compound	symmetry	system	theory	remark	result	experiment
ScGaCl6	C2	-	rev-vdW-DF2	-	lowest optical phonon at the zone centre (negative if imaginary) 80.79 cm⁻¹; onset of strong absorption (10 per μm) 3.385 eV; reflectance at 589 nm 13.30 %; refractive index at 589 nm 2.148; extinction coefficient at 589 nm 0.000; refractive index at 193 nm 1.766	-
AgCuCo4Ti2	P4/mmm	under 10 GPa pressure	PET-OMat-S (machine-learned potential)	-	volume 11.9 Å³/atom	-
ErB2C	Pmma	-	PBEsol	-	volume 10.6 Å³/atom	-
SnCr2Nb6	Imm2	-1.5% (001) biaxial strain	WC	-	density of states within about 0.2 eV of the Fermi level 1.043 states/eV per atom	-
ZrW2VSi4	C2/m	-	PET-OMat-S (machine-learned potential)	-	volume 15.5 Å³/atom	-
Al7MgCaSr	P-4m2	under 8 GPa pressure	r2SCAN	-	computed band gap 0.00 eV	-
Ga2Zn2O5	P-3m1	-	r2SCAN+rVV10	-	computed smallest direct gap 2.402 eV	-
MoTiS4	P-6m2	+2% (0001) biaxial strain	r2SCAN+D3(BJ)	-	lattice constant a 3.308 Å; lattice constant c 12.05 Å; density 3.957 g/cm³; mean distance to the nearest neighbour 2.431 Å; shortest distance from Mo to its first shell of neighbours 2.434 Å; longest distance from Mo to its first shell of neighbours 2.434 Å	-
BiSn2Ag12Sb	I4/mmm	-	MACE-MPA-0 (machine-learned potential)	-	formation energy 0.01 eV/atom	-
C8H8N4O2	P2_1/c	under 1 GPa pressure	HSE06+D3	-	volume 8.4 Å³/atom	C8H8N4O2 (P21/c) at ambient pressure: volume 8.95 Å³/atom (100 K, diffraction)
D03 AlFe3	-	-	HISS	doubtful: the cells may be in different spin or electronic states, so their differences needn't come from the stated change	magnetic moment 2.19 μB/atom	saturation moment per atom 1.3 μB
GeO2	C2/m	-	HSE06	-	computed smallest direct gap 5.601 eV	GeO2 (rutile, P42/mnm): band gap 4.6 eV
CuAg6	R-3	-	PBEsol+SOC	-	computed band gap 0.00 eV	-
AsNi2GaO6	R3	-	r2SCAN	-	elastic constant C13 125.6 GPa; elastic constant C33 324.6 GPa; elastic constant C44 84.27 GPa; largest spin moment on one atom 1.643 μB; Poisson's ratio (Hill average) 0.304; longitudinal speed of sound in a polycrystal 7.320 km/s	-
Ge2SeS3	Pmc2_1	-	PET-OMat-S (machine-learned potential)	-	lowest optical phonon at the zone centre (negative if imaginary) -37.59 cm⁻¹	-
monoclinic NbTe2	-	+1.5% (010) biaxial strain	r2SCAN	-	lattice constant a 15.28 Å; lattice constant b 3.670 Å; lattice constant c 9.750 Å; density 6.828 g/cm³; mean distance to the nearest neighbour 2.754 Å; shortest distance from Te to its first shell of neighbours 2.682 Å	NbTe2 (C2/m): a = 19.436, b = 3.645, c = 9.327 Å (single crystal, 295 K, single-crystal XRD, on the paper's own axes); unstrained NbTe2 (C2/m): density 7.6 g/cm³
Mg2CdI6	C2/m	at 8 GPa	rev-vdW-DF2	-	hole mass (harmonic mean over directions) 0.688 m_e	-
PdNiIn2Bi	P3m1	+2.25% biaxial strain in the (10-10) plane	HSE12s	-	density of states within about 0.2 eV of the Fermi level 0.363 states/eV per atom	-
Zr3ZnN2	P63/mmc	-	PET-MAD-S 1.6 (machine-learned potential)	-	shear modulus (Hill average) 89.63 GPa; Young's modulus (Hill average) 224.9 GPa; elastic constant C11 291.9 GPa; elastic constant C12 89.83 GPa; elastic constant C13 93.35 GPa; elastic constant C33 243.5 GPa	-
Cu5PtCo	R3m	-1.2% (0001) biaxial strain	r2SCAN	-	strain normal to the (0001) plane 0.809 %	-
MnBi2O6	P-31m	-	HSEsol	not the ground state	largest spin moment on one atom 3.226 μB	-
LaMnPtGe2	I-4m2	-	LDA	-	magnetic moment 0.00 μB/atom	-
ZnMg2Sb2	P3m1	-	optB88-vdW	-	density of states within about 0.2 eV of the Fermi level 0.109 states/eV per atom	-
Sr4SbAsBr2	I-4m2	-	r2SCAN	-	bulk modulus 28 GPa	-
Zn5CdCuO7	R3m	-	MACE-MPA-0 (machine-learned potential)	-	shear modulus (Hill average) 30.57 GPa; Young's modulus (Hill average) 84.45 GPa; elastic constant C11 173.1 GPa; elastic constant C12 93.18 GPa; elastic constant C13 83.74 GPa; elastic constant C33 201.1 GPa	-
orthorhombic Cr2B	-	uniaxial strain ε = +1.5% along [100]	r2SCAN	-	lattice constant a 4.252 Å; lattice constant b 7.264 Å; lattice constant c 14.47 Å; density 6.823 g/cm³; mean distance to the nearest neighbour 2.156 Å; shortest distance from B to its first shell of neighbours 2.104 Å	Cr2B (Fddd): a = 4.261, b = 7.402, c = 14.704 Å (powder, X-ray diffraction, on the paper's own axes); unstrained Cr2B (orthorhombic, Fddd): density 6.53 g/cm³ (calculated from the unit cell)
Ga2Ni4YLa	P-6m2	+1.2% (0001) biaxial strain	r2SCAN	-	lattice constant a 4.188 Å; lattice constant c 9.191 Å; density 7.160 g/cm³; mean distance to the nearest neighbour 2.531 Å; shortest distance from La to its first shell of neighbours 2.828 Å; longest distance from La to its first shell of neighbours 3.423 Å	-
AlCd2AgS4	Ama2	-	HSE06	-	density 4.304 g/cm³; mean distance to the nearest neighbour 2.377 Å; lattice constant a 7.930 Å; lattice constant b 8.020 Å; lattice constant c 11.84 Å	-
SnTi2	P6_3/mmc	uniaxial strain ε = +1.5% along [11-20]	PET-MAD-S 1.6 (machine-learned potential)	-	energy relative to the unstrained cell 1.952 meV/atom; uniaxial stress, positive in tension 2.268 GPa	-
Al4Si3GeO14	R-3m	-	HSE06	-	computed smallest direct gap 5.097 eV; median energy of the optical transitions 14.36 eV	-
Ag3PSe4	P-43m	-	PET-MAD-S 1.6 (machine-learned potential)	without LO-TO splitting	highest zone-center phonon 362 cm-1	-
ScSbSe3	-	two-dimensional (2D) nanosheet, in-plane strain: +0.8%, biaxial	LAK	-	electron effective mass 0.44 m_e	-